According to HSE12s, SnGe₄Si in Imm2 has a calculated smallest direct gap of 0.602 eV.
According to HSE06, AgBa₂As in Fm3̄m (in the unit cell of Sr₂AgAs) has a calculated smallest direct gap of 0.707 eV.
According to r²SCAN, AlInN₂ in R3̄m (pressurized to 3 GPa) has a calculated smallest direct gap of 3.052 eV. In the lab, Al0.5In0.5N (alloy, wurtzite, P63mc) shows an optical gap of 2.56 eV (film, sputtered on sapphire, degenerate n-type 10^20-10^21 cm-3, Burstein-Moss shifted).
At the r²SCAN level, Tl2ThSnS4 in P2/m shows a calculated smallest direct gap of 1.489 eV.
According to LDA, ZnGa2GeN4 in I-42m has a calculated smallest direct gap of 1.799 eV. In experiments on ZnGa2GeN4 (alloy, P63mc), the band gap is 3.02 eV.
At the HSE06+D3 level, CdPb₂I₆ in P3̄1m shows a calculated smallest direct gap of 3.305 eV.
At the HSE06 level, Ca3As2P in P-62m (+1.5% uniaxial strain along [0001]) shows a calculated smallest direct gap of 1.650 eV, an energy relative to the unstrained cell of 1.727 meV/atom and a uniaxial stress, positive in tension of 1.433 GPa.
At the rVV10 level, InSbS₃ in Cmc2₁ (in the unit cell of InAsS₃) shows a calculated smallest direct gap of 1.155 eV.
At the LMBJ level, AlBN₂ in Pm ((100) in-plane biaxial strain of +2.4%) shows a calculated smallest direct gap of 4.267 eV.
At the GW (G₀W₀@PBEsol) level, RbLiZrF6 in P312 (on the lattice of RbLiTiF6) shows a calculated smallest direct gap of 11.10 eV.
According to HSE06, ScBrI₂ in P2₁/m has a calculated smallest direct gap of 2.693 eV.
At the PBEsol level, CaBa₄Te₅ in R3̄m (in the unit cell of Ba₄SrTe₅) shows a calculated smallest direct gap of 1.919 eV.
At the vdW-DF level, Al₃Ga₅As₈ in R3m shows a calculated smallest direct gap of 0.947 eV.
According to DD-r2SCANH, Sr₄NBiO in I4mm has a calculated smallest direct gap of 1.338 eV.
At the rVV10 level, wolframite-type WMgO₄ in P2/c ((001) in-plane biaxial strain of +1%) shows a calculated smallest direct gap of 3.489 eV. In the lab, unstrained WMgO4 (P2/c) shows a band gap of 4.95 eV (77 K, excitation threshold of thermally stimulated luminescence).
At the DD-RSH-CAM level, B3 BeTe ([110], [001] shear strain component = +6.75%) shows a calculated smallest direct gap of 3.875 eV. Experiment gives unstrained BeTe (F-43m) a smallest direct gap of 4.2 eV.
At the r2SCANh level, CsLaO2 in P63/mmc shows a calculated smallest direct gap of 4.165 eV.
At the GW (G₀W₀@r2SCAN) level, Na3HF2 in Immm (+1.6% uniaxial strain along [001], other dimensions held) shows a calculated smallest direct gap of 9.191 eV.
At the evGW0@r2SCAN level, Ga₂MgSe₄ in I4̄2m (in the unit cell of MgAl₂Se₄) shows a calculated smallest direct gap of 2.715 eV. Experimentally, unstrained Ga2MgSe4 (defect chalcopyrite-like, tetragonal, I-4) has a band gap of 2.96 eV (powder, 300 K, UV-Vis-NIR diffuse reflectance).
According to r2SCAN+SOC, ZnNaSeH in R3̄m ((112̄0) in-plane biaxial strain of +0.75%) has a calculated smallest direct gap of 2.698 eV.
At the r2SCAN0 level, Ga₅PAs₃Sb in Imm2 (in the unit cell of Al₅PAs₃Sb) shows a calculated smallest direct gap of 1.913 eV.
At the HSE06 level, AgCuBeGeSe₄ in I4̄ shows a calculated smallest direct gap of 0.807 eV.
According to r2SCAN+D3(BJ)-ATM, RhAgRb₂H₆ in P3̄m1 ((0001) in-plane biaxial strain of -1.5%) has a calculated smallest direct gap of 2.682 eV.
At the r2SCAN0 level, CsLi₂Cl₃ in Immm (in the unit cell of Li₂TlCl₃) shows a calculated smallest direct gap of 8.013 eV.
According to HSE06, cubic Cs2NaAlF6 in Fm-3m (-1% biaxial strain in the (001) plane) has a calculated smallest direct gap of 9.074 eV, an energy relative to the unstrained cell of 0.316 meV/atom and a mean in-plane stress, positive in tension of -0.314 GPa.
According to HSE06, GaInSc₂N₄ in P3m1 (+1.6% strain along [0001], no Poisson relaxation) has a calculated smallest direct gap of 2.377 eV.
According to MS-PBEl, SnRu₂Zr in Fm3̄m (under biaxial strain of +1% in the (001) plane, other dimensions fixed) (remark: doubtful: the gap is so narrow that the bands may be crossed or inverted) has a calculated smallest direct gap of 0.135 eV.
At the HSE06 level, CdSb₂ in I4₁22 shows a calculated smallest direct gap of 0.675 eV.
According to optB88-vdW, Cd₂SeTe in P3m1 (remark: doubtful: the gap is so narrow that the bands may be crossed or inverted) has a calculated smallest direct gap of 0.041 eV.
At the DD-RSH-CAM level, AuRb₂Br in R3̄m shows a calculated smallest direct gap of 4.522 eV.
According to HSE06, BiSb3Se4Te2 in R3m has a calculated smallest direct gap of 0.799 eV and a hole mass (harmonic mean over directions) of 0.289 m_e.
According to HSE06, Fr2KInH2F4 in I4/mmm (on the lattice of Fr2KBiH2F4) has a calculated smallest direct gap of 6.021 eV.